Simulation summary

According to LAK, NbRh₂Pt in P4/mmm has a volume of 15.4 Å³ per atom.
According to MACE-MPA-0 (machine-learned potential), MoW₃Ir₂Ni₂ in Fmm2 has an E_f of -0.13 eV/atom.
At the DFT (LDA) level, cesium iodide (CsI) in P6₃/mmc (remark: without LO-TO splitting) shows an ω_max(Γ) of 76 cm⁻¹. As measured, CsI (Pm-3m) has a highest zone-centre phonon of 63.71 cm⁻¹ (measured phonon dispersion).
According to PET-OMAD-S (machine-learned potential), Ta₂Rh₂In in I4/mmm has a K_0 of 168 GPa.
At the HISS level, cobalt hexafluorozirconate (CoZrF₆) in R3̄ (pressurized to 3 GPa) shows a computed bandgap of 6.60 eV.
At the DFT (PBEsol) level, MgSnSe₃ in R3̄ shows a volume of 24.3 Å³ per atom.
According to DFT (PBEsol), Ag₂CaSrCl₆ in R3 has a C33 of 45.68 GPa, a C44 of 8.54 GPa, a VRH Poisson's ratio of 0.412, a longitudinal sound velocity v_l (polycrystalline) of 3.636 km s⁻¹, a v_t (polycrystal) of 1.404 km s⁻¹ and a θ_D from elastic constants of 160.5 K.
At the DFT (r2SCAN) level, HfMo2Si2C5 in P3m1 (remark: without LO-TO splitting) shows an ω_max(Γ) of 789 cm⁻¹.
At the hybrid DFT (HSE06) level, In₂CuAu in Amm2 shows a density of states within about 0.2 eV of the Fermi energy of 0.321 states/eV per atom.
At the MS-PBEl level, FeIrRhGe in F4̄3m shows a computed bandgap of 0.00 eV.
According to MS-PBEl, CuTaAl₆ in P4/mmm has an E_f of -0.11 eV/atom.
At the optB86b-vdW level, CV₂ in P3̄m1 shows a density of states within about 0.4 eV of the Fermi energy of 0.635 states/eV per atom, a direction-averaged ω_p of 2.463 eV, an in-plane Drude plasma frequency of 2.401 eV, an unscreened plasma frequency along c of 2.583 eV, an orientationally averaged ρλ figure of merit of 23.75 10⁻¹⁶ Ω m² and a basal-plane ρλ of 25.05 10⁻¹⁶ Ω m².
According to hybrid DFT (HSE06), Ag₃In in I4/mmm has an E_f of -0.07 eV/atom.
According to DFT (r2SCAN), ZrMoN in P4/nmm has an E_f of -1.28 eV/atom.
At the DFT (PBEsol) level, Lu2AgP2O in C2/m shows a K_0 of 103 GPa.
According to rVV10, Bi₂Sb₂SeSTe₄ in P2/m has an E_f of -0.25 eV/atom.